According to MACE-MPA-0+D3(BJ) (machine-learned potential), orthorhombic Ga₃As₂Sb (Imm2) (biaxially strained by -1% in the (100) plane) has a volume of 24 Å³ per atom.

At the SevenNet-0 (machine-learned potential) level, rhombohedral ordered In₀.₇₅Al₀.₂₅N (R3m) (biaxially strained by -1% in the (101̄0) plane) shows an energy relative to the unstrained cell of 2.204 meV/atom and a mean in-plane stress, positive in tension of -2.428 GPa.

According to PBEsol, trigonal HgCdMgSe₃ (P3m1) (remark: doubtful: the gap is so narrow that the bands may be inverted) has an electron effective mass of 0.03 electron masses.

According to PBEsol, hexagonal Y₃CF₅ (P6̄2m) (external pressure of 4 GPa) (remark: doubtful) has a hole mass (harmonic mean over directions) of 0.562 m_e.

At the PBE level, zinc-blende cadmium(II) sulfide (F4̄3m) (remark: without LO-TO splitting) shows a highest zone-center phonon of 218 cm⁻¹. Experimentally, CdS (F-43m) has a highest zone-centre phonon of 246 cm⁻¹ (film, 4.1 nm, 100 K, in situ resonant Raman).

At the LDA level, trigonal cadmium metaarsenate (P3̄1m) (ε_biax = +1.5% in the (0001) plane, all other strains zero) shows an energy relative to the unstrained cell of 7.014 meV/atom and a mean in-plane stress, positive in tension of 6.647 GPa.

At the LDA level, rhombohedral Hg₂Cd₅S₇ (R3m) (remark: doubtful: the gap is so narrow that the bands may be inverted) shows an electron effective mass of 0.04 electron masses.

According to PBEsol, monoclinic Sc₂GeSiO₇ (Cm) has a volume of 12 Å³ per atom.

At the PBE level, an ultrathin sheet of CaH₄ZnO₄ (isotropic in-plane strain of -0.5%) shows a theoretical smallest direct gap of 2.885 eV.

According to PBE+D2, β-silicon nitride (P6₃/m) (starting from the P63 structure) (remark: doubtful: it includes the strain energy of another functional's geometry) has an energy relative to the P31c structure of -7.38 meV/atom.

According to PBE+D3(BJ), rhombohedral BiHgO₂ (R3̄m) has a density of states within about 0.2 eV of the Fermi level of 0.561 states/eV per atom, a mean Fermi velocity of 3.315 10⁵ m/s and an energy relative to the P63/mmc structure of -0.37 meV/atom.

According to CHGNet 0.3.0 (machine-learned potential), hexagonal ordered Ti₂In₀.₅Al₀.₅O (P6̄m2) (biaxially strained by +0.8% in the (101̄0) plane) has an energy relative to the unstrained cell of 0.613 meV/atom and a mean in-plane stress, positive in tension of 0.919 GPa.